compound & space group & case & experimental value & theory & remark & result \\
\hline
C1 Ge3 Pb2 Si2 & Pm & - & - & r²SCAN & - & average first-shell bond length around the Pb site 2.377 Å \\
Al1 Zn1 & Fd-3m & lattice parameters set to LiAl values & - & GGA-PBEsol & doubtful & electronic density of states near the Fermi level (within about 0.2 eV) 0.350 states/eV per atom \\
Ag1 Cl6 Rb2 Sb1 & Fm-3m & - & - & r2SCAN+D3(BJ) & - & calculated band gap 1.56 eV \\
Na3TaO8 & I-42m & - & - & GGA-PBE & doubtful: it includes the strain energy of another functional's geometry & formation energy -1.35 eV/atom \\
yttrium oxyorthogermanate & C2/c & (100)-plane biaxial strain: -2.4% & Y2GeO5 (C2/c): b = 6.829 Å (300 K, powder XRD, on the paper's own axes); unstrained Y2GeO5 (phase not stated): density = 4.83 g/cm³ & GGA-PBEsol & - & unit-cell edge length a 15.03 Å; b 6.636 Å; cell length c 10.14 Å; density 5.101 g/cm3; mean nearest-neighbor separation 1.913 Å; distance from yttrium to the closest atom in its first coordination shell 2.178 Å \\
NiAs-type chromium monoantimonide & - & - & volume = 19.88 Å³/atom (diffraction) & revTPSS & - & V/N 19.6 A^3/atom \\
ordered Mg$_{0.25}$Cd$_{0.5}$Zn$_{0.25}$Se & Amm2 & -1.2% uniaxial deformation along [100] & - & GGA-PBEsol & without LO-TO splitting & highest phonon wavenumber at q = 0 (without LO–TO splitting) 294 1/cm \\
β′-AgZn & - & - & - & GGA-PBE & - & electronic density of states near the Fermi level (within about 0.2 eV) 0.237 states/eV per atom; average electron speed at the Fermi level 14.34 10⁵ m/s \\
ordered Ga$_{0.5}$Al$_{0.5}$As & P3m1 & lattice parameters set to GaAlP$_2$ values & - & GLLB-SC & - & harmonic mean of the directional hole effective masses 0.252 m₀ \\
rhombohedral tetraaluminium tricarbide & R-3m & (0001)-plane biaxial strain: +1.5% & - & GGA-PBE & doubtful & electron band mass 0.35 m₀ \\
caesium silver antimony bromide double perovskite & Fm-3m & - & band gap = 1.64 eV (double perovskite, indirect) & PBE+D3(BJ) & - & calculated band gap 0.70 eV \\
Br6 Li3 W1 & Fm-3m & - & - & PET-MAD-S 1.6 (machine-learned potential) & - & formation energy -0.93 eV/atom \\
As1 F1 Mg1 Zn1 & P-6m2 & - & - & PBE+D3 & - & formation energy -1.26 eV/atom \\
Mo4 O5 & I4/m & - & - & PET-OMAD-S (machine-learned potential) & doubtful: the cell's symmetry or starting geometry may have kept it from a lower structure & V/N 10.7 A^3/atom \\
ordered Si$_{0.5}$Ge$_{0.3}$Sn$_{0.2}$ & R3m & -2.4% uniaxial deformation along [0001] & - & PET-MAD-S 1.6 (machine-learned potential) & - & V/N 23.4 A^3/atom \\
Na2SnO3 & Cmcm & - & - & GGA-PBEsol & - & V/N 14.8 A^3/atom \\
Na2LiGa3S3Se3 & P31c & - & - & PBE+D3 & doubtful: it includes the strain energy of another functional's geometry & total energy minus that of the P31m configuration in which 67% of pairs are unlike -1.102 meV atom⁻¹ \\
L10 manganese aluminum & - & - & MnAl (τ, P4/mmm): ordered moment = 1.94 μB (for Mn) & GGA-PBE & - & electronic density of states near the Fermi level (within about 0.2 eV) 0.544 states/eV per atom; average electron speed at the Fermi level 4.595 10⁵ m/s; spin polarisation near the Fermi level -39.39 %; largest atomic spin magnetic moment 2.405 μB; intraband plasma frequency ω$_p$ (isotropic average) 5.524 eV; intraband plasma frequency ω$_p$ (E ∥ ab) 4.929 eV \\
ordered Mg$_{0.75}$Hg$_{0.25}$S$_{0.25}$Te$_{0.75}$ & Pmm2 & +1% uniaxial deformation along [100] & - & LAK & - & electron band mass 0.22 m₀ \\
Ca4 In5 Ni19 & Pm & - & - & GGA-PBE & - & unit-cell edge length a 8.199 Å; b 4.890 Å; cell length c 10.41 Å; conventional unit-cell parameter β 90.20 deg \\
Mn2 O1 S1 & P2$_1$/m & (100)-plane biaxial strain: -2.4% & - & SevenNet-l3i5 (machine-learned potential) & doubtful: it relaxed to a cell whose proportions differ from the given one's by over 8% & strain energy 10.87 meV atom⁻¹; mean in-plane stress (negative in compression) -4.603 GPa \\
Hf3 S1 Se5 & - & sheet, +2.4% in-plane biaxial strain & - & TPSS & - & harmonic mean of the directional hole effective masses 0.212 m₀ \\
N5 Ta2 Ti2 V1 & I4mm & - & - & RPBE & doubtful: it includes the strain energy of another functional's geometry & formation energy -1.07 eV/atom \\
Ga3 Zn1 & Pm-3m & lattice parameters set to Au$_3$Zn values & - & r2SCAN+rVV10 & - & calculated band gap 0.00 eV \\